DFT results

PBEsol on HSE06 bands+SOC run on zinc blende silicon carbide, applied [110]–[001] shear of +1.5% finished: 300 K electron mobility averaged over x, y and z = 2132 cm²/(V s), directionally averaged hole mobility at 300 K = 292.5 cm²/(V s); vs experiment: SiC (3C, F-43m): hole mobility 0.005 m²/(V s) (300 K, undoped); unstrained SiC (F-43m): electron mobility 800 cm²/(V s) (295 K, Hall mobility)
OFR2 run on Li2Ca3Sr (space group P4mm), keeping the SrCa3Zn2 lattice finished: mean density of states in a window of roughly ±0.2 eV centred on E_F = 0.997 states/eV per atom
r2SCAN+D3(BJ) run on NaCd2GaSe4 (space group I-42m) finished: volume = 27 A^3/atom
DFT-LDA run on ScInAu2Se3S (space group P1) (remark: doubtful: it includes the strain energy of another functional's geometry) finished: formation energy per atom = -0.6 eV per atom
GW (G₀W₀@r2SCAN) run on Rb2NaLiSe2 (space group P-4m2), on the lattice of Cs2NaLiSe2 finished: theoretical minimum direct band gap = 3.816 eV
B1WC run on Al3NP2 (space group Imm2), pressure: 15 GPa finished: theoretical minimum direct band gap = 0.753 eV
HSE06 hybrid DFT run on Sc2O (space group P-3m1) (remark: without LO-TO splitting) finished: top zone-centre optical mode = 401 cm^-1
DFT (PBEsol) run on Ag8Cr (space group I4/mmm) finished: lowest zone-center optical phonon frequency (negative if imaginary) = 94.86 cm^-1
HISS run on manganese diboride (space group Cmmm) (remark: not the ground state; doubtful: it relaxed to a cell whose proportions differ from the given one's by over 8%) finished: volume = 9 A^3/atom; vs experiment: MnB2 (P6/mmm): volume 7.92 Å³/atom (diffraction)
r2SCAN meta-GGA run on Al4Ag (space group P-6m2) finished: intrinsic resistivity at 300 K = 7 μΩ cm
HISS run on Al4ZnSb4S (space group R3m) finished: theoretical minimum direct band gap = 1.378 eV
HSE06 hybrid DFT run on Zn2Pt2IrNiTa2 (space group C222), under biaxial strain of +1.6% in the (001) plane finished: mean density of states in a window of roughly ±0.2 eV centred on E_F = 0.422 states/eV per atom, E(ε) − E(0) = 8.515 meV atom⁻¹, average in-plane normal stress (+ tensile, − compressive) = 6.206 GPa
PET-OMat-S (machine-learned potential) run on PdCo4Sc5 (space group P4/mmm) finished: volume = 16 A^3/atom
DFT (PBEsol) run on MoV3 (space group Fm-3m) finished: volume = 13 A^3/atom
r2SCAN meta-GGA run on AlIn2ScN4 (space group Cmmm), pressure: 1.5 GPa (remark: without LO-TO splitting) finished: top zone-centre optical mode = 675 cm^-1
HSE06 hybrid DFT run on ZnCrF6 (space group R-3) finished: magnetization M = 0.2 μB/atom